Benchmark for La3Cu3Bi4 (I-43d)

Lattice constant a
- calculated, DFT-r2SCAN: 10.08 Å
- calculated, DFT-PBEsol: 9.943 Å
- measured: 9.97 Å